Simulation summary

r²SCAN predicts that ReB2-type B2Ru (space group P63/mmc, #194) has a volume of 9 Å³/atom. Experiment gives B2Ru (Pmmn) a volume of 8.97 Å³/atom (diffraction).